DFT results

When w-InN ((10-10) in-plane biaxial strain of -0.75%) is calculated with DFT (PBEsol), the lattice constant c is 5.673 Å, the density is 6.958 g/cm³, the mean distance to the nearest neighbour is 2.152 Å, the shortest distance from In to its first shell of neighbours is 2.152 Å, the longest distance from In to its first shell of neighbours is 2.159 Å and the strain normal to the (10-10) plane is 0.695 %. Experimentally, unstrained InN (P63mc) has a density of 6.88 g/cm³. Experimentally, unstrained InN (hexagonal, P63mc) has a = 3.54, c = 5.705 Å.
We ran DFT-LDA on In2MnO6Ti (space group P-6m2) (-3% uniaxial strain parallel to [11-20]) and found that its lattice constant c is 12.01 Å, its density is 6.316 g/cm³, its mean distance to the nearest neighbour is 1.960 Å, its shortest distance from O to its first shell of neighbours is 1.874 Å, its longest distance from O to its first shell of neighbours is 2.232 Å and its mean transverse strain is 1.118 %.
When MnTe2Zr6 (space group P-62m) ((10-10) in-plane biaxial strain of +3%) is calculated with DFT (PBE), the lattice constant c is 3.747 Å, the density is 7.154 g/cm³, the mean distance to the nearest neighbour is 2.847 Å, the shortest distance from Zr to its first shell of neighbours is 2.643 Å, the longest distance from Zr to its first shell of neighbours is 3.747 Å and the strain normal to the (10-10) plane is -2.614 %.
When HgMn2Te3 (space group I-4m2) (NSP calculation) is calculated with DFT (PBEsol) (remark: doubtful), the lattice constant c is 18.76 Å.
When ordered Si0.5Ge0.5C (space group P-6m2) ((10-10) in-plane biaxial strain of -2.25%) is calculated with rev-vdW-DF2, the lattice constant c is 6.777 Å, the density is 3.570 g/cm³, the mean distance to the nearest neighbour is 1.811 Å, the shortest distance from C to its first shell of neighbours is 1.810 Å, the longest distance from C to its first shell of neighbours is 1.827 Å and the strain normal to the (10-10) plane is 0.782 %.
When CNb2O (space group R-3m) (-1% uniaxial strain parallel to [1-100]) is calculated with DFT (PBEsol), the lattice constant c is 15.69 Å, the density is 7.941 g/cm³, the mean distance to the nearest neighbour is 2.180 Å, the shortest distance from Nb to its first shell of neighbours is 2.126 Å, the longest distance from Nb to its first shell of neighbours is 2.357 Å and the mean transverse strain is 0.351 %.
When β-N4Si3 ((10-10) in-plane biaxial strain of -2.25%) is calculated with DFT (PBEsol), the lattice constant c is 2.846 Å, the density is 3.270 g/cm³, the mean distance to the nearest neighbour is 1.719 Å, the shortest distance from Si to its first shell of neighbours is 1.715 Å, the longest distance from Si to its first shell of neighbours is 1.739 Å and the strain normal to the (10-10) plane is 1.667 %. In the lab, unstrained N4Si3 (β (hP14), P63/m) shows a = 7.608, c = 2.911 Å. In the lab, unstrained N4Si3 (β, P63/m) shows a density of 3.1 g/cm³ (ceramic, hot-pressed).
We ran DFT (PBEsol) on Al2NbNi9 (space group P4/mmm) (-0.75% uniaxial strain parallel to [100]) and found that its lattice constant c is 10.59 Å, its density is 8.353 g/cm³, its mean distance to the nearest neighbour is 2.485 Å, its shortest distance from Nb to its first shell of neighbours is 2.517 Å, its longest distance from Nb to its first shell of neighbours is 2.545 Å and its mean transverse strain is 0.276 %.
We ran DFT (PBE) on C3N3Nb4Zr2 (space group P3m1) ((10-10) in-plane biaxial strain of -2.4%) and found that its lattice constant c is 15.98 Å, its density is 7.941 g/cm³, its mean distance to the nearest neighbour is 2.191 Å, its shortest distance from Zr to its first shell of neighbours is 2.208 Å, its longest distance from Zr to its first shell of neighbours is 2.340 Å and its strain normal to the (10-10) plane is 1.467 %.
We ran DFT (PBE) on orthorhombic tridymite (O2Si) (space group C222_1) (+1.5% uniaxial strain parallel to [100]) (remark: doubtful) and found that its lattice constant c is 8.422 Å. Experimentally, O2Si (C2221) has a = 5.034, b = 8.755, c = 8.212 Å (diffraction, on the paper's own axes).
When ordered Na0.5Li0.5Ta0.5Nb0.5O3 (space group R3) ((11-20) in-plane biaxial strain of -1.5%) is calculated with DFT (PBE), the lattice constant c is 13.74 Å, the density is 5.773 g/cm³, the mean distance to the nearest neighbour is 1.972 Å, the shortest distance from Li to its first shell of neighbours is 2.178 Å, the longest distance from Li to its first shell of neighbours is 2.340 Å and the strain normal to the (11-20) plane is 0.901 %.
When AsF6Rb (space group R-3) (-2.4% uniaxial strain parallel to [0001]) is calculated with DFT (PBE) (remark: doubtful), the lattice constant c is 15.18 Å.